Crystal; Symmetry; System; Method; Remark; Result; experiment
VTa3O10; #6; (001) biaxial strain, ε = -1.5%; r2SCAN; -; "distance from oxygen to the furthest atom in its first coordination sphere 2.214 Å; ε⊥ (normal to the (001) plane) 1.234 %"; -
GeZrTa2O8; #115; -; PBE; -; "density 8.020 g/cm^3; mean distance to the closest neighbouring atom 2.072 Å; a 3.545 Å; lattice parameter c 10.77 Å; average distance from the Ge site to its 4 nearest neighbors 2.233 Å"; -
Ti2SrBaO6; #6; -3% [100] uniaxial strain; revTPSS; -; average electron effective mass 0.62 mₑ; -
FePtB2; Pmc21; -; PBEsol; -; "density 12.45 g/cm^3; mean distance to the closest neighbouring atom 1.983 Å; a 3.182 Å; cell parameter along the b axis 4.110 Å; lattice parameter c 5.561 Å; average distance from the Pt site to its 7 nearest neighbors 2.265 Å"; -
Cs3BiSbBr9; P3m1; -; AM05; -; average electron effective mass 0.37 mₑ; -
Ca4BiAs; I4mm; at 0.5 GPa; PBE; without LO-TO splitting; highest Γ-point phonon frequency 228 cm⁻¹; -
scrutinyite-type SnO2; -; -; PBEsol; -; volume per atom 12.0 Å^3/atom; SnO2 (P42/mnm): volume = 11.92 Å³/atom (diffraction)
antifluorite Mg2Ge; -; -; PBEsol; -; bulk modulus B 53 GPa; bulk modulus = 54.6 GPa (Voigt average from measured stiffnesses)